First-principles data

LDA predicts that ZrHf2C2N (C2) (remark: doubtful: it includes the strain energy of another functional's geometry) has an energy of mixing from ZrHf2N3 and ZrHf2C3 in the Immm structure of -54.91 meV/atom.

LDA predicts that a two-dimensional structure of TaSnS4 (P2/m) (layer count 1) has an energy of formation of -0.8 eV per atom.

LDA gives a Si-for-Sb substitution (site 4 of 6) in InGaAlSb3 (Pmm2) (substitution level 1/12) (remark: doubtful: it includes the strain energy of another functional's geometry) a substitution energy of 1.1 eV.

PBEsol predicts that the (110) facet of NaAgO (I4/mmm) (19.9-Å-thick slab) has a mean distance to the nearest neighbour of 2.136 Å, a distance between the film's outermost nuclei of 17.72 Å and a shortest distance between two atoms of 2.031 Å.

TPSS gives Ta2NbN3 (P-62m) a calculated band gap of 0.0 eV.

SevenNet-0+D3(BJ) (machine-learned potential) gives a two-dimensional structure of Ge2CO2 (I-4m2) (3-layer stack) a cleavage energy of 0.5 J/m².

LDA gives Zn substituting for Li in LiAlPI (R3m) (14.3% Zn) a density of states within about 0.4 eV of the Fermi level of 0.204 states/eV per atom.

PBEsol gives the (10-10) facet of Fe2P-type Pd2Si (22.4-Å-thick slab) a density of states within about 0.2 eV of the Fermi level of 0.225 states/eV per atom.

HSE06+D3(BJ) predicts that the (100) facet of θ-Al2O3 (17.4-Å-thick slab) has an ionization potential of 8.1 eV.

HSE06@PBE predicts that the (10-10) facet of Ga5AlN6 (P31m) (14.3-Å-thick slab) has a calculated band gap of 3.4 eV.

PBEsol predicts that a Cd-for-Ca substitution in cubic Laves phase CaNi2 (substitution level 1/8) has a lattice constant a of 7.032 Å, a mean distance from the doped site to its 16 nearest neighbours of 2.902 Å and a change in volume per atom of -1.598 %.

PBEsol predicts that Hf3Ru3BiAsP (P-6) has an energy of formation of -0.7 eV per atom.

r2SCAN+rVV10 predicts that Tl2O (R-3m) has a volume of 23 Å³ per atom. In the lab, it shows a volume of 22.51 Å³/atom (diffraction).

r²SCAN gives the (001) surface of rutile HfO2 (P42/mnm) (9.6 Å film) a calculated smallest direct gap of 4.569 eV. In the lab, bulk HfO2 (monoclinic, P21/c) shows a smallest direct gap of 5.61 eV (powder, 300 K, diffuse reflectance).

RPBE gives the (0001) facet of hcp Zr (15.4-Å-thick slab) a density of states within about 0.2 eV of the Fermi level of 1.367 states/eV per atom.

LDA predicts that a neutral Pd vacancy (6-fold site) in KPd2O3 (R-3m) (24-atom cell, from the pure elements) (remark: doubtful: it includes the strain energy of another functional's geometry) has a defect formation energy of 2.8 eV.